Calculated properties

With MACE-MPA-0 (machine-learned potential), we obtain for trigonal IrNiCu (space group P3m1) a minimum optical phonon frequency ω_min at the Γ point (imaginary modes negative) of 96.15 cm-1.

With PET-OMat-S (machine-learned potential), we obtain for orthorhombic Ti₂CSi (space group Pmmn) a formation energy from the elements of -0.60 eV atom⁻¹.

Calculations on trigonal NbW₂CN₂ (space group P3m1) (at 2 GPa) with GGA-PBE yield a density of states N(E) averaged over approximately EF ± 0.4 eV of 0.517 states/eV per atom.

Experimentally, WMoS2Se2 (alloy, P63/mmc) has an optical gap of 1.74 eV (nanostructure, UV-Vis absorbance). Calculations on monoclinic WMoS₂Se₂ (space group Pm) (under biaxial strain of -1.5% in the (001) plane) with PBE+D3(BJ) yield a calculated minimum vertical band gap of 1.329 eV.